formula & symmetry & case & method & remark & result & observed \\
\hline
ordered Mg0.75Cd0.25O & P3m1 & - & PBEsol & doubtful & average high-frequency dielectric constant 3.759; orientation-averaged phonon thermal conductivity at 300 K 23.04 W/m·K; lattice thermal conductivity perpendicular to the c axis at 300 K 31.44 W/m·K; κ_ph ∥ c at 300 K 6.226 W/m·K; Tr(κ_L)/3 at 300 K with zero isotopic mass variance 24.62 W/m·K; directionally averaged long-wavelength refractive index 1.939 & - \\
Ba1 Mg3 N4 Sn1 & Cm & - & PBEsol & doubtful & average high-frequency dielectric constant 6.715; directionally averaged long-wavelength refractive index 2.591 & - \\
Be1 Cd1 S1 Se1 & Pmn21 & +2.4% isotropic strain within the (001) plane & r2SCAN+D4 & - & average high-frequency dielectric constant 5.626; directionally averaged long-wavelength refractive index 2.372 & - \\
K1 Se4 Te1 Tl1 & Cm & - & r2SCAN & doubtful & average high-frequency dielectric constant 9.625; directionally averaged long-wavelength refractive index 3.102 & - \\
ordered BaYAgSTe1.5Se0.5 & Cm & - & PBEsol & doubtful & average high-frequency dielectric constant 8.613; directionally averaged long-wavelength refractive index 2.935 & - \\
Cl6 Cs2 In1 Li1 & P-3m1 & - & r2SCAN+D3(BJ)-ATM & - & average high-frequency dielectric constant 2.801; directionally averaged long-wavelength refractive index 1.674; linear birefringence (e-ray index minus o-ray index) 0.009 & - \\
Hg1 Mg4 Te6 Zn1 & P3m1 & - & PBEsol & doubtful & average high-frequency dielectric constant 7.395; directionally averaged long-wavelength refractive index 2.719 & - \\
ordered Mg0.5Cd0.25Zn0.25Se0.5S0.5 & Amm2 & - & r2SCAN & - & average high-frequency dielectric constant 4.884; directionally averaged long-wavelength refractive index 2.210 & - \\
ordered Mg0.5Cd0.5HfO3 & Amm2 & - & r2SCAN+D3(BJ) & - & average high-frequency dielectric constant 4.339; directionally averaged long-wavelength refractive index 2.083 & - \\
Li1 Na2 Se3 & Cm & - & AK13 & - & average high-frequency dielectric constant 3.887; directionally averaged long-wavelength refractive index 1.972 & - \\
ordered Sr2MgSb0.5As1.5 & Cm & - & r2SCAN & - & average high-frequency dielectric constant 7.716; directionally averaged long-wavelength refractive index 2.778 & - \\
Na3 S2 Sb1 Se2 & Fmm2 & - & r2SCAN+D3(BJ)-ATM & - & average high-frequency dielectric constant 4.849; directionally averaged long-wavelength refractive index 2.202 & - \\
zinc telluride & F-43m & strained +4.5% in shear between [001] and [110] & PBEsol & doubtful & average high-frequency dielectric constant 9.147; directionally averaged long-wavelength refractive index 3.024 & unstrained ZnTe (F-43m): electronic permittivity = 7.28; unstrained ZnTe (zincblende, F-43m): refractive index = 2.72 (at 2870 nm) \\
ordered Al0.5Ga0.5P & Pmn21 & - & r2SCAN & - & average high-frequency dielectric constant 7.995; directionally averaged long-wavelength refractive index 2.828 & - \\
orthorhombic barium silicide & - & +1.6% isotropic strain within the (010) plane & r2SCAN & doubtful & average high-frequency dielectric constant 9.943; directionally averaged long-wavelength refractive index 3.153 & - \\
MgBe2Se2S & Cc & - & r2SCAN & - & average high-frequency dielectric constant 4.946; directionally averaged long-wavelength refractive index 2.224 & - \\
CsNa2SbSeS3 & Cm & - & r2SCAN & - & average high-frequency dielectric constant 3.715; directionally averaged long-wavelength refractive index 1.927 & - \\
Pb5 Sr1 Te6 & C2/m & under an applied pressure of 3 GPa & PBEsol & doubtful & average high-frequency dielectric constant 22.69; directionally averaged long-wavelength refractive index 4.763 & - \\
H1 Mg1 P1 Ra1 & P3m1 & +1% isotropic strain within the (0001) plane & AK13 & - & average high-frequency dielectric constant 5.612; directionally averaged long-wavelength refractive index 2.369; linear birefringence (e-ray index minus o-ray index) -0.080 & - \\
rubidium magnesium hydride & R-3m & - & r2SCAN & - & average high-frequency dielectric constant 3.098; directionally averaged long-wavelength refractive index 1.760; linear birefringence (e-ray index minus o-ray index) 0.023 & - \\
ordered LiTa0.5Nb0.5O3 & P1 & - & r2SCAN & - & average high-frequency dielectric constant 3.763; directionally averaged long-wavelength refractive index 1.940 & - \\
Be3 Mg1 S2 Te2 & R3m & - & PBEsol & doubtful & average high-frequency dielectric constant 6.512; directionally averaged long-wavelength refractive index 2.552 & - \\
Ag1 Au1 Ca2 Se2 Te4 Y2 & Amm2 & in the unit cell of Sr2Y2AgAuSe2Te4 & r2SCAN & doubtful & average high-frequency dielectric constant 8.476; directionally averaged long-wavelength refractive index 2.911 & - \\
HgZn7S8 & P3m1 & - & PBEsol & doubtful & average high-frequency dielectric constant 6.566; orientation-averaged phonon thermal conductivity at 300 K 5.234 W/m·K; lattice thermal conductivity perpendicular to the c axis at 300 K 6.749 W/m·K; κ_ph ∥ c at 300 K 2.203 W/m·K; Tr(κ_L)/3 at 300 K with zero isotopic mass variance 5.599 W/m·K; directionally averaged long-wavelength refractive index 2.562 & - \\